{"compound": "InP3O9 (indium metaphosphate)", "space_group": "Cc, monoclinic", "system": "-1.5% equibiaxial strain in (001)", "method": "r²SCAN", "cell volume per atom [Å³/atom]": 13, "experimental value": "unstrained InP3O9 (Cc): volume = 13.12 Å³/atom (diffraction)"}
{"compound": "lutetium indium gallium oxide Lu2InGaO6", "space_group": "P-6m2, hexagonal", "method": "PBE", "formation energy [eV per atom]": -2.7}